Simulation summary

tetragonal Ga2PoS4 (I4/m) by r2SCAN shifted to the HSE06 gap => refractive index at long wavelengths 2.58, electronic permittivity 6.67, refractive index at 589 nm 2.78, birefringence at long wavelengths 0.379, birefringence at 589 nm 0.516, onset of direct absorption at 1 per μm 2.97 eV
rhombohedral K4Y3InS8 (R-3m) by r2SCAN+rVV10 shifted to the HSE06 gap => refractive index at long wavelengths 2.20, electronic permittivity 4.83, refractive index at 589 nm 2.33, birefringence at long wavelengths 0.117, birefringence at 589 nm 0.174, onset of direct absorption at 1 per μm 2.48 eV
trigonal PrCrTeO6 (P-31c) by r2SCAN+U shifted to the HSE06 gap => refractive index at long wavelengths 1.93, electronic permittivity 3.72, refractive index at 589 nm 1.96, birefringence at long wavelengths 0.058, birefringence at 589 nm 0.065, Abbe number 39
hexagonal Cs3TeSe (P-6) by r2SCAN+rVV10 shifted to the HSE06 gap => refractive index at long wavelengths 1.99, electronic permittivity 3.98, refractive index at 589 nm 2.11, birefringence at long wavelengths 0.094, birefringence at 589 nm 0.109, onset of direct absorption at 1 per μm 3.44 eV
monoclinic AgCuP2O6 (C2/c) by r2SCAN shifted to the HSE06 gap => refractive index at long wavelengths 1.73, electronic permittivity 2.99, refractive index at 589 nm 1.75, birefringence at long wavelengths 0.021, birefringence at 589 nm 0.025, Abbe number 39
monoclinic K2(O2)F2 (P21/c) by r2SCAN shifted to the HSE06 gap => refractive index at long wavelengths 1.36, electronic permittivity 1.86, refractive index at 589 nm 1.37, birefringence at long wavelengths 0.083, birefringence at 589 nm 0.083, Abbe number 66
orthorhombic RaFeN3 (Cmcm) by r2SCAN shifted to the HSE06 gap => refractive index at long wavelengths 2.92, electronic permittivity 8.52, refractive index at 589 nm 3.67, birefringence at long wavelengths 0.754, birefringence at 589 nm 1.515, onset of direct absorption at 1 per μm 1.93 eV
orthorhombic KHClF (Ima2) by r2SCAN shifted to the HSE06 gap => refractive index at long wavelengths 1.50, electronic permittivity 2.24, refractive index at 589 nm 1.51, birefringence at long wavelengths 0.048, birefringence at 589 nm 0.049, Abbe number 59
monoclinic DyMoO4Cl (C2/m) by r2SCAN shifted to the HSE06 gap => refractive index at long wavelengths 1.96, electronic permittivity 3.82, refractive index at 589 nm 2.00, birefringence at long wavelengths 0.122, birefringence at 589 nm 0.134, Abbe number 28
CsYGeS4 (P21/m) by r2SCAN+rVV10 shifted to the HSE06 gap => refractive index at long wavelengths 2.18, electronic permittivity 4.77, refractive index at 589 nm 2.27, birefringence at long wavelengths 0.084, birefringence at 589 nm 0.105, Abbe number 19
K2AgRhF6 (Fm-3m) by r2SCAN shifted to the HSE06 gap => refractive index at long wavelengths 1.69, electronic permittivity 2.85, refractive index at 589 nm 1.73, Abbe number 19, onset of direct absorption at 1 per μm 4.47 eV, calculated onset above band gap 0.72 eV
CsCl-type CsI (Pm-3m) by r2SCAN+rVV10 shifted to the HSE06 gap => refractive index at long wavelengths 1.84, electronic permittivity 3.37, refractive index at 589 nm 1.88, Abbe number 27, onset of direct absorption at 1 per μm 5.06 eV, calculated onset above band gap 0.09 eV; vs observed: refractive index = 1.84 (298 K, Na-activated), electronic permittivity = 3.02
K3Mn2Br2F5 (I4/mmm) by r2SCAN+U shifted to the HSE06 gap => refractive index at long wavelengths 1.60, electronic permittivity 2.55, refractive index at 589 nm 1.62, birefringence at long wavelengths 0.044, birefringence at 589 nm 0.049, Abbe number 50
monoclinic FrSeO2F (P21/m) by r2SCAN shifted to the HSE06 gap => refractive index at long wavelengths 1.63, electronic permittivity 2.66, refractive index at 589 nm 1.65, birefringence at long wavelengths 0.144, birefringence at 589 nm 0.156, Abbe number 41
trigonal ZnNiCoF6 (P-31c) by r2SCAN+U shifted to the HSE06 gap => refractive index at long wavelengths 1.56, electronic permittivity 2.43, refractive index at 589 nm 1.57, birefringence at long wavelengths 0.030, birefringence at 589 nm 0.031, Abbe number 64
TaIrSe4 (Cm) by r2SCAN+rVV10 shifted to the HSE06 gap => refractive index at long wavelengths 3.59, electronic permittivity 12.9, refractive index at 589 nm 3.69, birefringence at long wavelengths 0.922, birefringence at 589 nm 0.872, onset of direct absorption at 1 per μm 1.06 eV
tetragonal Ba5Nd8Mn4O21 (I4/m) by r2SCAN+U shifted to the HSE06 gap => refractive index at long wavelengths 2.02, electronic permittivity 4.08, refractive index at 589 nm 2.07, birefringence at long wavelengths 0.030, birefringence at 589 nm 0.033, Abbe number 31
BaPbGa4O8 (Imm2) by r2SCAN shifted to the HSE06 gap => refractive index at long wavelengths 1.89, electronic permittivity 3.56, refractive index at 589 nm 1.93, birefringence at long wavelengths 0.025, birefringence at 589 nm 0.026, Abbe number 30
monoclinic AsSe2 (P21) by r2SCAN+rVV10 shifted to the HSE06 gap => refractive index at long wavelengths 3.23, electronic permittivity 10.4, refractive index at 589 nm 3.89, birefringence at long wavelengths 0.174, birefringence at 589 nm 0.283, onset of direct absorption at 1 per μm 1.47 eV
Fr2ErAgBr6 (Fm-3m) by r2SCAN+rVV10 shifted to the HSE06 gap (remark: 4f levels left out) => refractive index at long wavelengths 1.88, electronic permittivity 3.53, refractive index at 589 nm 1.92, Abbe number 29, onset of direct absorption at 1 per μm 4.93 eV, calculated onset above band gap 0.47 eV
cubic TlPd3O4 (Fm-3m) by r2SCAN shifted to the HSE06 gap+SOC => refractive index at long wavelengths 2.98, electronic permittivity 8.86, refractive index at 589 nm 3.39, onset of direct absorption at 1 per μm 2.37 eV, calculated onset above band gap 0.06 eV, onset of direct absorption at 10 per μm 2.77 eV
monoclinic Ba2OsO5(OH) (Cm) by r2SCAN shifted to the HSE06 gap => refractive index at long wavelengths 2.18, electronic permittivity 4.73, refractive index at 589 nm 2.27, birefringence at long wavelengths 0.202, birefringence at 589 nm 0.203, onset of direct absorption at 1 per μm 1.53 eV
tetragonal BaPb3Br4F4 (P4mm) by r2SCAN shifted to the HSE06 gap => refractive index at long wavelengths 2.08, electronic permittivity 4.32, refractive index at 589 nm 2.15, birefringence at long wavelengths 0.104, birefringence at 589 nm 0.120, Abbe number 22
Rh3TeBr7 (P3m1) by r2SCAN+rVV10 shifted to the HSE06 gap => refractive index at long wavelengths 2.68, electronic permittivity 7.20, refractive index at 589 nm 3.19, birefringence at long wavelengths 0.217, birefringence at 589 nm 0.232, onset of direct absorption at 1 per μm 2.19 eV
orthorhombic K4BaBr6 (Cmcm) by r2SCAN+rVV10 shifted to the HSE06 gap => refractive index at long wavelengths 1.67, electronic permittivity 2.78, refractive index at 589 nm 1.70, birefringence at long wavelengths 0.017, birefringence at 589 nm 0.018, Abbe number 36
rhombohedral TiV2MoO6 (R3) by r2SCAN+U shifted to the HSE06 gap => refractive index at long wavelengths 2.64, electronic permittivity 6.97, refractive index at 589 nm 2.30, birefringence at long wavelengths 0.032, birefringence at 589 nm 1.487, onset of direct absorption at 1 per μm 1.86 eV
monoclinic YSbO2S (P21/m) by r2SCAN shifted to the HSE06 gap => refractive index at long wavelengths 2.39, electronic permittivity 5.69, refractive index at 589 nm 2.51, birefringence at long wavelengths 0.173, birefringence at 589 nm 0.215, Abbe number 14
ZrSnCl6 (R-3) by r2SCAN+rVV10 shifted to the HSE06 gap => refractive index at long wavelengths 2.12, electronic permittivity 4.48, refractive index at 589 nm 2.25, birefringence at long wavelengths 0.021, birefringence at 589 nm 0.037, Abbe number 9.8
Li2(OH)Cl (Pnma) by r2SCAN shifted to the HSE06 gap => refractive index at long wavelengths 1.48, electronic permittivity 2.20, refractive index at 589 nm 1.50, birefringence at long wavelengths 0.024, birefringence at 589 nm 0.025, Abbe number 57
triclinic C12H12Cl2CoN2 (P-1) by r2SCAN+rVV10 shifted to the HSE06 gap => refractive index at long wavelengths 1.71, electronic permittivity 2.92, refractive index at 589 nm 1.74, birefringence at long wavelengths 0.172, birefringence at 589 nm 0.183, Abbe number 35
triclinic C17H13BrO2Se (P-1) by r2SCAN+rVV10 shifted to the HSE06 gap => refractive index at long wavelengths 1.90, electronic permittivity 3.60, refractive index at 589 nm 1.97, birefringence at long wavelengths 0.272, birefringence at 589 nm 0.315, Abbe number 17
triclinic CsCd2MnBr8 (P-1) by r2SCAN+U+rVV10 shifted to the HSE06 gap => refractive index at long wavelengths 2.23, electronic permittivity 4.97, refractive index at 589 nm 1.65, birefringence at long wavelengths 0.553, birefringence at 589 nm 0.805, onset of direct absorption at 1 per μm 0.99 eV